Calculated properties

FeCu4S4 (I-42m), +3% uniaxial strain along [001], other dimensions held
functional: MACE-MPA-0 (machine-learned potential)
remark: without LO-TO splitting
highest zone-center phonon: 325 cm⁻¹

AuCuGa2O4 (P-6m2)
functional: r2SCAN
remark: without LO-TO splitting
highest zone-center phonon: 743 cm⁻¹

LaAuSe2 (C2/m), -2% biaxial strain in the (001) plane
functional: PBEsol
remark: without LO-TO splitting
highest zone-center phonon: 233 cm⁻¹

ordered LiCl0.75Br0.25 (Pm-3m), -1.2% biaxial strain in the (001) plane
functional: r2SCAN
remark: without LO-TO splitting
highest zone-center phonon: 315 cm⁻¹

SrCuIn2Ge (I4mm)
functional: PBEsol
remark: without LO-TO splitting
highest zone-center phonon: 229 cm⁻¹

Sr2Ir2InSi (P4mm)
functional: PBEsol
remark: without LO-TO splitting
highest zone-center phonon: 349 cm⁻¹

ScGe2NbO6 (Amm2)
functional: PET-OMAD-S (machine-learned potential)
remark: without LO-TO splitting
highest zone-center phonon: 729 cm⁻¹

KHI2 (I4/mcm), +3% biaxial strain in the (001) plane
functional: PBEsol
remark: without LO-TO splitting
highest zone-center phonon: 860 cm⁻¹

Ca4B2O6BrCl (P3m1)
functional: MACE-MPA-0+D3(BJ) (machine-learned potential)
remark: without LO-TO splitting
highest zone-center phonon: 1238 cm⁻¹

MgCuIn (F-43m)
functional: LDA
remark: without LO-TO splitting
highest zone-center phonon: 231 cm⁻¹

ordered Mg1.5Zn0.5ScAu (P-4m2)
functional: SevenNet-l3i5 (machine-learned potential)
remark: without LO-TO splitting
highest zone-center phonon: 254 cm⁻¹

ordered Mg0.25Zn0.75Se0.5Te0.5 (P3m1), -3.6% biaxial strain in the (0001) plane, other dimensions held
functional: r2SCAN
remark: without LO-TO splitting
highest zone-center phonon: 338 cm⁻¹

HgZn2CdTe4 (Pm)
functional: r2SCAN
remark: without LO-TO splitting
highest zone-center phonon: 176 cm⁻¹

Cu3Au-type TaIr3, at 2 GPa
functional: LDA
remark: without LO-TO splitting
highest zone-center phonon: 183 cm⁻¹

Zn6TiO8 (Fm-3m)
functional: r2SCAN
remark: without LO-TO splitting
highest zone-center phonon: 631 cm⁻¹

Mg2GeO4 (Fd-3m), +3% uniaxial strain along [001]
functional: rigid-ion Morse (force field)
remark: without LO-TO splitting
highest zone-center phonon: 868 cm⁻¹
experiment: unstrained Mg2GeO4 (Fd-3m): highest zone-centre phonon 777 cm⁻¹ (powder, Raman)